Calculated properties

PbZn3Se2STe (Cm) was studied in LDA, where its average volume per atom equals 24.4 A^3/atom. Within LDA, NbAu$_{6}$Ga (P4/mmm) (remark: doubtful: it includes the strain energy of another functional's geometry) is found to have an enthalpy of formation of 0.03 eV atom⁻¹. Ca$_{4}$AsSeSCl (I-4m2) ([100] axis strained by +1%, remaining dimensions unchanged) was studied in r²SCAN, where its total (electronic + ionic) dielectric constant equals 12.2. Within GGA-PBEsol, KNaLiVSe$_{4}$ (I-4) (remark: without LO-TO splitting) is found to have a top zone-centre optical mode of 364 1/cm. NaCd$_{2}$GaSe$_{4}$ (I-42m) was studied in PET-MAD-S 1.6 (machine-learned potential), where its enthalpy of formation equals -0.88 eV atom⁻¹. Within PET-MAD-S 1.6+D3(BJ) (machine-learned potential), LiTaRuGe (F-43m) (remark: without LO-TO splitting) is found to have a top zone-centre optical mode of 430 1/cm. Within HISS, TaRh$_{2}$B$_{4}$ (Immm) (under uniaxial strain of +0.75% in the [001] direction) is found to have an average volume per atom of 9.3 A^3/atom. W$_{4}$Ru (I4/mmm) was studied in r²SCAN, where its enthalpy of formation equals 0.18 eV atom⁻¹. Within MACE-MPA-0+D3(BJ) (machine-learned potential), Cu$_{4}$Sn$_{2}$Se$_{3}$STe$_{2}$ (P1) is found to have an incompressibility of 59 GPa. MgZr$_{2}$Ti (P4/mmm) was studied in MACE-MPA-0 (machine-learned potential), where its softest optical mode frequency at q = 0 (negative if unstable) equals 103.3 1/cm. WGeSi (P4/mmm) was studied in vdW-DF2 (remark: without LO-TO splitting), where its top zone-centre optical mode equals 369 1/cm. Within HSE, Ru$_{3}$Sb$_{2}$ (P-3m1) is found to have an average volume per atom of 17.4 A^3/atom. Within HSE, ZrTiSi$_{2}$ (Pmc2$_{1}$) (remark: doubtful: it includes the strain energy of another functional's geometry) is found to have an enthalpy of formation of -0.89 eV atom⁻¹. Ca$_{2}$PdSn (P4/mmm) was studied in r²SCAN+SOC, where its enthalpy of formation equals -0.67 eV atom⁻¹. NaAlS2 (R-3m) was studied in GGA-PBEsol (remark: doubtful: the cell is unstable against strain in DFT), where its elastic constant C$_{11}$ equals 100.7 GPa, its elastic constant C$_{12}$ equals 28.72 GPa, its elastic constant C$_{13}$ equals 16.13 GPa, its elastic constant C$_{33}$ equals 176.2 GPa and its elastic constant C$_{44}$ equals -23.46 GPa. Within r²SCAN, NbW2 (C2/m) is found to have a mass per unit volume of 15.46 g/cm^3, a mean nearest-neighbour distance of 2.759 Å, a lattice parameter along the a axis of 9.617 Å, a lattice constant b of 4.531 Å, a unit cell dimension c of 5.551 Å and a ∠(a, c) of the conventional cell of 125.1 °. WMo2 (P4/nmm) (on the lattice of TaMo2) was studied in r²SCAN, where its bulk resistivity at room temperature equals 7.3 μΩ cm. Within PET-MAD-S 1.6 (machine-learned potential), YSF (yttrium sulfofluoride) (Pnma) is found to have an enthalpy of formation of -3.36 eV atom⁻¹. LiBiCl$_{6}$ (P312) was studied in r²SCAN, where its average volume per atom equals 25.3 A^3/atom. SrCaCd$_{2}$Sn$_{2}$ (P3m1) (in the SrCaZn$_{2}$Sn$_{2}$ lattice) was studied in GGA-PBEsol (remark: without LO-TO splitting), where its top zone-centre optical mode equals 203 1/cm. Within GGA-PBEsol, Cs$_{4}$Si$_{2}$AsP$_{3}$ (Cm) is found to have a theoretical band gap of 1.17 eV. IrPt$_{4}$ (I4/m) was studied in SevenNet-0 (machine-learned potential), where its highest phonon frequency at q = 0 for the cell used in the calculation equals 143.1 1/cm. CaMgSi (calcium magnesium silicide) (F-43m) was studied in HSE, where its theoretical band gap equals 1.13 eV. Experimentally, CaMgSi (Pnma) has a band gap of 0.26 eV (photoemission). Within PET-OMAD-S (machine-learned potential), Sr$_{2}$AgZn (Amm2) is found to have an enthalpy of formation of -0.21 eV atom⁻¹.